compound	space group	case	lab value	functional	remark	result
CsZn4BiAs2	P4/mmm	pressurized to 1.5 GPa	-	optB88-vdW	-	atomic volume 25 Å³ per atom
Zr2AuCu	P4/mmm	-	-	HSE06	-	mean Fermi speed 3.005 10⁵ m/s
Sr2Ag2AsPO8	Amm2	+2% [010] uniaxial strain	-	PBEsol	-	E_strain 1.736 meV per atom; uniaxial stress (tension positive) 1.941 GPa
NaBC	P63/mmc	+1.5% biaxial strain in the (0001) plane	-	TM	-	E_strain 6.983 meV per atom; mean in-plane stress σ_∥ (positive = tensile) 7.771 GPa
CaHfO3	R-3c	-	-	HSE06	-	atomic volume 13 Å³ per atom
GaSb3N3As	P3m1	-	-	HSE12s	-	atomic volume 20 Å³ per atom
TlSe-type InGaTe2	-	-	-	HISS	-	atomic volume 31 Å³ per atom
PtRu3	Pm-3m	-	-	PET-OMAD-S (machine-learned potential)	-	formation enthalpy 0.1 eV per atom
Zr2CuSb3	P-4m2	-	volume 22.51 Å³/atom (diffraction)	optB88-vdW	-	atomic volume 22 Å³ per atom
CaCdBr2	R-3m	-	-	PET-OMat-S (machine-learned potential)	doubtful: it relaxed to a cell whose proportions differ from the given one's by over 8%	Voigt–Reuss–Hill shear modulus 2.68 GPa; Young's modulus (Voigt–Reuss–Hill average) 7.26 GPa; second-order elastic constant C11 19.30 GPa; second-order elastic constant C12 5.30 GPa; second-order elastic constant C13 4.75 GPa; second-order elastic constant C33 11.00 GPa
GdY3O4F4	Cm	-	-	HSE06	-	net magnetic moment μ 0.6 μB per atom
Ti3InB4	Pmmm	lattice parameters set to Sc3InB4 values	-	r2SCAN	-	mean nearest-neighbor separation 2.150 Å; d_avg (Ti site to first-shell neighbours) 2.499 Å
Hf2NbAs	P4/mmm	-	-	r2SCAN	-	mass density 11.55 g/cm³; mean nearest-neighbor separation 2.906 Å; unit cell dimension a 3.515 Å; unit-cell parameter c 6.106 Å; avg. NN distance at the As site (10 neighbors) 2.927 Å
V2Nb2CN3	P4mm	-	-	PET-OMAD-S (machine-learned potential)	-	formation enthalpy -1.0 eV per atom
Li2Ca2SbBi	P-6m2	-	-	HSE06	-	theoretical min. direct gap 1.621 eV
AuAgF6	R-3	-	-	r2SCAN	-	softest optical mode frequency at q = 0 (negative if unstable) 45.60 1/cm